Computed values

Q: What does PET-OMat-S (machine-learned potential) give for CoRh2S4 (Fd-3m)?
A: The mean atomic volume is 16 Å³ per atom.

Task: estimate the SCAN result for Ti$_2$NbMn$_3$ (P4/mmm).
Answer: mean atomic volume 13 Å³ per atom

Task: estimate the r²SCAN result for Co$_4$Ni (Immm) ((100) in-plane biaxial strain of -0.8%).
Answer: mean atomic volume 11 Å³ per atom

Q: What does r²SCAN give for NaSrLaBr$_6$ (P3)?
A: The mean atomic volume is 29 Å³ per atom.

Q: What does GGA-PBEsol give for CuTaVO6 (P-1) (P-1 order with 33% unlike pairs) (remark: not the ground state)?
A: The mean atomic volume is 12 Å³ per atom.

Q: What does r2SCAN+D3(BJ) give for C$_{24}$H$_{14}$N$_2$O$_2$Te$_2$ (P2$_1$/c)?
A: The mean atomic volume is 11 Å³ per atom.

Task: estimate the GGA-PBEsol result for YPdGeSi (Cmcm) ((010) in-plane biaxial strain of +1.5%).
Answer: mean atomic volume 19 Å³ per atom

Task: estimate the SevenNet-l3i5 (machine-learned potential) result for Sc$_8$AsPBi$_6$ (Immm) ((100) in-plane biaxial strain of -1%).
Answer: mean atomic volume 25 Å³ per atom

Q: What does TM give for CrTaN2 (Cm)?
A: The mean atomic volume is 10 Å³ per atom.

Q: What does r2SCAN+D3(BJ) give for C$_5$H$_5$FBrN (P2$_1$/m)?
A: The mean atomic volume is 12 Å³ per atom.

Task: estimate the HSE result for AlInB$_8$P$_6$Sb$_4$ (Pm) (uniaxial strain ∥ [010]: -1%).
Answer: mean atomic volume 16 Å³ per atom

Task: estimate the r2SCAN+rVV10 result for NbSn$_3$S$_2$Se$_6$ (P3m1).
Answer: mean atomic volume 25 Å³ per atom

Q: What does MACE-MPA-0 (machine-learned potential) give for AgMgInTe$_3$ (Cm)?
A: The mean atomic volume is 35 Å³ per atom.

Q: What does HSE06+D3 give for dimorphite (As4S3) (Pnma) (+0.5% biaxial strain in the (001) plane)?
A: The mean atomic volume is 29 Å³ per atom.
In the lab, unstrained As4S3 (Pnma) shows a volume of 26.28 Å³/atom (diffraction).

Task: estimate the LAK result for YScGaN3 (Imm2) (at 7.5 GPa).
Answer: mean atomic volume 12 Å³ per atom

Task: estimate the HSEsol result for Au$_2$InBi (P4/mmm) (uniaxial strain ∥ [100]: -1.5%) (remark: doubtful: the k-mesh, or the interpolation on it, may be too coarse).
Answer: mean atomic volume 24 Å³ per atom

Task: estimate the HSE result for SrMgAg$_2$In$_2$ (P$\bar{3}$m1).
Answer: mean atomic volume 25 Å³ per atom

Task: estimate the GGA-PBEsol result for Fe2Pd6Au (Fmmm) (spins alternating (100) planes).
Answer: mean atomic volume 14 Å³ per atom

Q: What does GGA-PBEsol give for CoPt2Ni3 (Pmmm) (at 4 GPa)?
A: The mean atomic volume is 12 Å³ per atom.

Q: What does WC give for Zn$_2$SnSiBi$_4$ (I$\bar{4}$)?
A: The mean atomic volume is 33 Å³ per atom.

Q: What does r²SCAN give for CrIr$_3$ (Pm$\bar{3}$m) (uniaxial strain ∥ [111]: +0.75%)?
A: The mean atomic volume is 14 Å³ per atom.

Q: What does r2SCAN+D3(BJ) give for C$_{14}$H$_{14}$N$_4$O$_4$ (P$\bar{1}$) ((001) in-plane biaxial strain of -1.5%)?
A: The mean atomic volume is 9 Å³ per atom.
Measurements on unstrained C14H14N4O4 (P-1) find a volume of 9.93 Å³/atom (298 K, diffraction).

Task: estimate the MACE-MPA-0+D3(BJ) (machine-learned potential) result for CdHgOTe (P$\bar{4}$).
Answer: mean atomic volume 24 Å³ per atom

Task: estimate the r²SCAN result for CuGeSe$_2$ (R$\bar{3}$m).
Answer: mean atomic volume 19 Å³ per atom